First-principles data

PBE run on O4 Sb1 Sc2 Y1 (P4/mmm) finished: V/N = 16.9 A^3/atom
PBE run on Bi1 Na3 O4 (P2/c) finished: V/N = 13.7 A^3/atom [experiment: volume 13.08 Å³/atom (diffraction)]
r2SCAN+rVV10 run on RbAg2PS4 (I-42m) finished: V/N = 22.8 A^3/atom
PBE run on Cd3 K2 Pb1 (P63/mmc) finished: V/N = 31.9 A^3/atom
r2SCAN+D4 run on BiSbTeS2 (P21/c) finished: V/N = 28.7 A^3/atom
r2SCAN+rVV10 run on Tl3MnBr5 (C2/c) finished: V/N = 29.8 A^3/atom
PBE run on B4 N2 Sc1 Ti3 (R-3m) finished: V/N = 9.3 A^3/atom
r2SCAN run on CsLi2P (Pmmn) finished: V/N = 25.2 A^3/atom